Simulation summary

CsSbTe2 (space group R3m)
functional: HSE
electron effective mass: 0.16 mₑ

monoclinic Sc<sub>3</sub>VN<sub>4</sub> (space group P2/c, monoclinic)
functional: r²SCAN
cell volume per atom: 10.8 Å³ per atom

tetragonal Sc<sub>6</sub>CuAuAl<sub>4</sub> (space group I4/mmm, tetragonal)
functional: HSE
cell volume per atom: 19.0 Å³ per atom

Ti3Pt2NiSi3 (space group Imm2)
functional: r2SCAN0
calculated band-gap energy: 1.99 eV

MnGeF4 (space group R-3m)
functional: r2SCAN+rVV10
Hill-averaged shear modulus G<sub>H</sub>: 26.79 GPa
Hill Young's modulus E<sub>H</sub>: 74.22 GPa
maximum local spin moment: 4.500 Bohr magnetons
Poisson's ratio (Voigt–Reuss–Hill average): 0.385

Mg2Ge5ZnO8 (space group P4mm), at 2 GPa
functional: HSE
calculated band-gap energy: 1.36 eV

orthorhombic Rb<sub>2</sub>TaNbO<sub>6</sub> (space group Imm2, orthorhombic), +1.12% shear strain between [010] and [100]
functional: WC
calculated minimum direct band gap: 2.361 eV

tetragonal Mn<sub>5</sub>Fe<sub>4</sub>Ni (space group P4/mmm, tetragonal)
functional: WC
cell volume per atom: 11.0 Å³ per atom

CrCoPt2 (space group P4/mmm), +3% biaxial strain in the (001) plane
functional: MGGAC
calculated band-gap energy: 0.00 eV

orthorhombic IrB<sub>2</sub> (space group Pmmn, orthorhombic), at 5 GPa
functional: GGA-PBEsol
calculated band-gap energy: 0.00 eV

orthorhombic SiS<sub>2</sub>, -4.5% biaxial strain in the (010) plane
functional: r2SCAN+D3(BJ)
energy at which optical absorption first reaches 10 per micrometre: 4.360 eV
optical reflectivity at a wavelength of 589 nm: 14.87 %
refractive index at 589 nm: 2.255
absorption index k at 589 nm: 0.000
refractive index at 193 nm: 3.232
absorption index k at 193 nm: 1.305

beta-Cr<sub>2</sub>N
functional: r²SCAN
incompressibility: 311 GPa
experiment: bulk modulus = 275 GPa (powder, synchrotron X-ray diffraction in a diamond anvil cell)

trigonal HfZrRu<sub>2</sub>N<sub>4</sub> (space group P3m1, trigonal)
functional: HSE06+D3(BJ)
electronic density of states near the Fermi level (within about 0.2 eV): 0.161 states/eV per atom

monoclinic ordered CdS<sub>0.75</sub>Se<sub>0.25</sub> (space group Pm, monoclinic), +4.5% shear strain between [100] and [001]
functional: CHGNet 0.3.0+D3(BJ) (machine-learned potential)
strain energy per atom: 0.931 meV atom⁻¹
τ: 0.257 GPa

tetragonal Mg<sub>4</sub>Ta<sub>2</sub>Pd<sub>3</sub>Pt<sub>3</sub> (space group P4/mmm, tetragonal)
functional: vdW-DF-C09
electronic density of states near the Fermi level (within about 0.4 eV): 0.447 states/eV per atom

monoclinic AlH<sub>2</sub>Br (space group C2/m, monoclinic)
functional: PET-OMAD-S+D3(BJ) (machine-learned potential)
remark: doubtful: it relaxed to a cell whose proportions differ from the given one's by over 8%
cell volume per atom: 18.1 Å³ per atom

LiZrPtGa (space group F-43m)
functional: HSE12s
calculated minimum direct band gap: 2.273 eV
hole effective mass (harmonic mean over directions): 0.637 mₑ
median energy of optical transitions: 3.675 eV

Hf3TiPt6 (space group Amm2), -1% biaxial strain in the (001) plane
functional: GGA-PBEsol
electronic density of states near the Fermi level (within about 0.2 eV): 0.521 states/eV per atom
strain energy per atom: 3.915 meV atom⁻¹
average in-plane stress (σ<sub>xx</sub> + σ<sub>yy</sub>)/2 (tensile > 0): -3.718 GPa

Ti3FeTe6 (space group R-3)
functional: r²SCAN
electronic density of states near the Fermi level (within about 0.2 eV): 0.646 states/eV per atom

monoclinic PtPd<sub>3</sub>Ge<sub>4</sub> (space group Pm, monoclinic)
functional: SOGGA11
remark: doubtful: it includes the strain energy of another functional's geometry
formation energy from the elements: -0.56 eV atom⁻¹

Sc2Mn4SiGeC2 (space group Amm2)
functional: GGA-PBEsol
net magnetization: 0.45 μ_B/atom

trigonal Cd<sub>2</sub>Mn<sub>2</sub>SeTe<sub>3</sub> (space group P3m1, trigonal), on the lattice of Cd2Zn2SeTe3
functional: r²SCAN
net magnetization: 1.25 μ_B/atom

hexagonal Ti<sub>6</sub>CuP<sub>2</sub> (space group P-62m, hexagonal)
functional: GGA-PBEsol
remark: without LO-TO splitting
highest phonon wavenumber at q = 0 (without LO–TO splitting): 381 cm^-1

trigonal BaHfN<sub>2</sub>O<sub>8</sub> (space group P-3, trigonal)
functional: MACE-MPA-0 (machine-learned potential)
cell volume per atom: 12.9 Å³ per atom

ZrIrSi (space group P-62m)
functional: HSE
electronic density of states near the Fermi level (within about 0.2 eV): 0.326 states/eV per atom

monoclinic Sc<sub>6</sub>As<sub>3</sub>Sb<sub>2</sub>Bi (space group C2/m, monoclinic)
functional: r²SCAN
cell volume per atom: 23.2 Å³ per atom

delafossite YCuO<sub>2</sub> (space group R-3m, rhombohedral)
functional: r²SCAN
cell volume per atom: 15.3 Å³ per atom

La3CuPbS7 (space group P63)
functional: r2SCAN+SOC
remark: doubtful: it includes the strain energy of another functional's geometry
formation energy from the elements: -1.70 eV atom⁻¹

tetragonal WMo<sub>4</sub>Ge<sub>3</sub> (space group I4/mcm, tetragonal)
functional: r²SCAN
electronic density of states near the Fermi level (within about 0.4 eV): 0.645 states/eV per atom

tetragonal NbW<sub>2</sub>Mo<sub>4</sub> (space group I4mm, tetragonal)
functional: r2SCAN+rVV10
remark: doubtful: it includes the strain energy of another functional's geometry
formation energy from the elements: -0.03 eV atom⁻¹

tetragonal AgCuHgGeS<sub>4</sub> (space group I-4, tetragonal)
functional: PBEsol+D3
remark: doubtful: it includes the strain energy of another functional's geometry
formation energy from the elements: -0.35 eV atom⁻¹

rhombohedral NaLiGeTeO<sub>6</sub> (space group R3, rhombohedral), on the lattice of NaLiTiTeO6
functional: r²SCAN
remark: doubtful
hole effective mass (harmonic mean over directions): 4.451 mₑ